formula	system	measured	functional	calculated width of the largest electronic gap close to EF [eV]	calculated occupied-unoccupied gap [eV]	net spin magnetic moment per cell [Bohr magnetons]	maximum atom-resolved spin moment [Bohr magnetons]
β-InSe	B atom occupying a Se lattice site, substitution level 1/16	InSe (P63/mmc): band gap = 1.34 eV (as the energy of the lowest free exciton, at 17 K, by optical absorption, on a single crystal)	r²SCAN0	0.732	0.000	1	0.257